When Pt₅Mg in P4/mmm is calculated with HSE12, the lowest ω_opt(Γ) (< 0 if imaginary) is 49.23 cm^-1.
When ZnInAlSeTe₃ in P1 is calculated with HSE12, the calculated energy gap is 2.4 eV.
We ran r²SCAN+SOC on GaAl₄PSb₄ in R3m (+1% biaxial strain in the (0001) plane) and found that its energy relative to the unstrained structure is 2.204 meV per atom and its average in-plane normal stress (+ tensile, − compressive) is 1.268 GPa.
We ran GGA-PBEsol on CaCdHgF₆ in Imm2 and found that its ΔE_f is -2.5 eV/atom.
We ran GGA-PBEsol on Ba₃SrCd₂S₆ in Cm and found that its ΔE_f is -1.6 eV/atom.
We ran HSE on Ta₃W₂Ni in P4/mmm and found that its C33 is 388.8 GPa, its C44 is 45.48 GPa, its Voigt-Reuss-Hill Poisson ratio ν_VRH is 0.378, its longitudinal sound speed in the polycrystalline material is 4.412 km s⁻¹, its v_t (polycrystal) is 1.953 km s⁻¹ and its Debye characteristic temperature from elastic data is 260.2 K.
When Sc₃In₂Al₂N₇ in R3̄m (+1% biaxial strain in the (0001) plane) is calculated with HSE, the unit cell dimension a is 3.150 Å, the unit-cell parameter c is 53.38 Å, the ρ_calc is 5.608 g/cm3, the average nearest-neighbour interatomic distance is 2.198 Å, the minimum first-shell distance around In is 2.276 Å and the d_max from In to its first coordination shell is 2.301 Å.
When PbS (Fm-3m) at ambient pressure is measured, the band gap is 0.41 eV (bulk). We ran GGA-PBEsol on PbS in P2₁/m (at 6 GPa) and found that its calculated energy gap is 0.0 eV.
We ran optB88-vdW on Ra₂SrSeS₂ in C2/c (remark: doubtful: it includes the strain energy of another functional's geometry) and found that its alloy formation enthalpy from the Immm parent compounds Ra₂SrS₃ and Ra₂SrSe₃ is 6.181 meV per atom.
We ran rMS-RPBEl on Ge₅Si in P2₁ (remark: doubtful: it includes the strain energy of another functional's geometry) and found that its ΔE_f is 0.2 eV/atom.
When tetragonal Pt₂Si is calculated with TASK, the calculated energy gap is 0.0 eV.
We ran r²SCAN+SOC on NbAl₃ in Pm3̄m and found that its electronic density of states near the Fermi level (within about 0.2 eV) is 0.500 states/eV per atom and its avg. Fermi velocity v_F is 5.542 10⁵ m/s.
When Ga₃Al₂BAs₆ in P3m1 is calculated with GGA-PBEsol, the cell volume per atom is 21 Å3/atom.
When Hg₂CdSeTe₂ in Cm is calculated with GGA-PBEsol, the lowest ω_opt(Γ) (< 0 if imaginary) is 22.11 cm^-1, the mean phonon thermal conductivity κ_ph at a temperature of 300 K is 1.165 W/(m K) and the mean κ_lat of the monoisotopic crystal at T = 300 K is 1.167 W/(m K).
We ran r²SCAN on Ti₂TaAl₉ in Fmmm and found that its cell volume per atom is 16 Å3/atom.
When LaTi₂PdRh in I4mm is calculated with HSE, the K_0 is 111 GPa.
When MnBeZn₂O₄ in I4̄2m (-1.6% uniaxial strain along [110]) is calculated with r²SCAN (remark: without LO-TO splitting), the highest-frequency Γ mode without LO–TO splitting is 672 cm^-1.
When Cu₂HgZrSe₂Te₂ in Fmm2 (-1% biaxial strain in the (100) plane) is calculated with GGA-PBEsol, the lowest ω_opt(Γ) (< 0 if imaginary) is 18.25 cm^-1.
We ran PET-OMAD-S (machine-learned potential) on CaAg₂Ge in R3̄m and found that its lowest ω_opt(Γ) (< 0 if imaginary) is -47.08 cm^-1.
When BaSn3Te4 in Pm-3m is calculated with r²SCAN (remark: doubtful: the cell and its end members may not have kept one structure), the alloy formation enthalpy from the Fm3̄m parent compounds SnTe and BaTe is 84.92 meV per atom.
We ran HSE on TaMoRhPt in Pmmm (remark: without LO-TO splitting) and found that its highest-frequency Γ mode without LO–TO splitting is 226 cm^-1.
We ran GGA-PBEsol on K₂SnSe₃ in P1̄ (-1.5% biaxial strain in the (001) plane) (remark: without LO-TO splitting) and found that its highest-frequency Γ mode without LO–TO splitting is 260 cm^-1.
When Cu₃Ni₂ in C2/m is calculated with SevenNet-l3i5 (machine-learned potential), the cell volume per atom is 11 Å3/atom.
When AgAlO₂ in I4̄2d is calculated with HSE (remark: doubtful: it includes the strain energy of another functional's geometry), the ΔE_f is -2.0 eV/atom.
We ran PET-OMat-S+D3(BJ) (machine-learned potential) on In3GaSe2S2 in R3m (+1.5% uniaxial strain along [11-20]) (remark: without LO-TO splitting) and found that its highest-frequency Γ mode without LO–TO splitting is 282 cm^-1.
We ran r²SCAN on Hf₃TaN₄ in Pmm2 (+1.5% uniaxial strain along [100]) and found that its cell volume per atom is 11 Å3/atom.
When Ti3ReNi2 in P4/mmm is calculated with HISS, the electronic density of states near the Fermi level (within about 0.2 eV) is 0.593 states/eV per atom.
When TiAuAl2 in P4/mmm is calculated with vdW-DF3-opt1, the cell volume per atom is 16 Å3/atom.
When spinel MgIn₂Se₄ is calculated with GGA-PBEsol (remark: doubtful), the total (electronic + ionic) dielectric constant is 14.
In experiments on AuPd (alloy, Fm-3m), the resistivity is 23.53 μΩ cm (293 K, recommended value from a critical evaluation of measurements). We ran r²SCAN on AuPd in P6̄m2 and found that its basal-plane resistivity due to electron-phonon scattering at 300 K is 5.330 uOhm cm, its c-axis ρ_e-ph at 300 K is 6.203 uOhm cm, its e-ph coupling constant is 0.174 and its mean free path l_e of conduction electrons at 300 K is 21.96 nm.
When ordered Si₀.₅Ge₀.₁₂₅Sn₀.₃₇₅ in P2 (-1.2% uniaxial strain along [001]) is calculated with PET-MAD-S 1.6 (machine-learned potential), the lowest ω_opt(Γ) (< 0 if imaginary) is 60.30 cm^-1.
When In₂P₂S₂Te₅Se in P1 (+0.5% uniaxial strain along [010]) is calculated with r²SCAN, the cell volume per atom is 33 Å3/atom.